The (01-12) surface of TiMo3C4 (R3m) was studied in r²SCAN, where its surface formation energy equals 2.92 J/m². D019 yttrium trialuminide was studied in LDA, where its formation energy from the elements equals -0.47 eV atom⁻¹. As measured, YAl3 (P63/mmc) has a formation enthalpy of -185.6 kJ/mol (Calvet calorimetry). Within r²SCAN, Cu₂CdSiSe₄(001) surface (#121) is found to have an ionization potential of 4.96 eV. Na₆BiS₂(0001) surface (#164) was studied in r²SCAN+rVV10, where its surface formation energy equals 0.31 J/m².